Calculated properties

Calculations on rhombohedral CdPbF₆ (cadmium lead fluoride) in R3̄, No. 148 with SevenNet-l3i5 (machine-learned potential) yield a volume of 17.1 Å³/atom. Calculations on tetragonal ordered Cs₀.₅Rb₀.₅NaS in P4mm, No. 99 with DFT (PBEsol) yield a hole mass (harmonic mean over directions) of 1.240 m_e, a shear modulus (Hill average) of 11.74 GPa, a Young's modulus (Hill average) of 30.20 GPa, an elastic constant C11 of 43.66 GPa and an elastic constant C12 of 8.23 GPa. With r2SCAN meta-GGA, we obtain for hexagonal intermetallic TaAuAl in P6₃/mmc, No. 194 (remark: without LO-TO splitting) a top optical phonon of 330 cm-1. Calculations on hexagonal ordered Hf₀.₅Zr₁.₅TaN₃ in P6̄m2, No. 187 with HSE06 hybrid DFT yield a calculated band gap of 0.00 eV. With DFT (PBEsol), we obtain for cubic intermetallic RhSn in P2₁3, No. 198 an energy of formation of -0.50 eV/atom. With r²SCAN0, we obtain for MgPbS2 in P63mc a calculated band gap of 3.12 eV. With mBJ, we obtain for rhombohedral ordered Sc₀.₄In₀.₂Al₀.₄N in R3̄m, No. 166 a calculated band gap of 1.81 eV. With DFT (PBEsol), we obtain for tetragonal AgCu₂AsO₄ in I4̄2m, No. 121 (remark: without LO-TO splitting) a top optical phonon of 671 cm-1. Calculations on tetragonal CaGaAlS₄ (calcium gallium aluminum sulfide) in P4/nbm, No. 125 (lattice fixed to that of SrGaAlS₄) with r²SCAN+rVV10+SOC yield a calculated smallest direct gap of 3.227 eV. Calculations on hexagonal intermetallic IrCuAl₂ in P6̄m2, No. 187 (lattice fixed to that of NiCuAl₂) with DFT (PBEsol) yield a lowest optical phonon at the zone centre (negative if imaginary) of 94.46 cm⁻¹, a resistivity from phonons at 300 K (in the basal plane) of 17.20 μΩ cm, a resistivity from phonons at 300 K (along c) of 8.545 μΩ cm, an electron-phonon coupling constant λ of 0.575 and an electrons' mean free path at 300 K of 7.140 nm. Calculations on Cu2GaAlSe4 in I-42m with rMS-RPBEl yield a hole mass (harmonic mean over directions) of 0.215 m_e. Calculations on trigonal Mg₃Zn₃S₄Te₂ in P3m1, No. 156 with HSE06 hybrid DFT (remark: doubtful: it includes the strain energy of another functional's geometry) yield an energy of formation of -1.00 eV/atom. Calculations on triclinic intermetallic Ti₅Mo in P1̄, No. 2 with WC yield a density of states within about 0.2 eV of the Fermi level of 1.269 states/eV per atom. Calculations on monoclinic ordered BaLaTe₀.₅S₁.₅ in Cm, No. 8 with DFT (PBEsol) yield a volume of 29.6 Å³/atom. Measurements on WSe2 (P63/mmc) find a smallest direct gap of 1.62 eV (300 K, piezoreflectance). Calculations on 2H-WSe₂ with evGW0@r²SCAN yield a calculated smallest direct gap of 2.024 eV. Calculations on tetragonal CsAgH₂I₄ in I422, No. 97 with DFT (PBEsol) yield a mean electron mass of 0.20 m_e.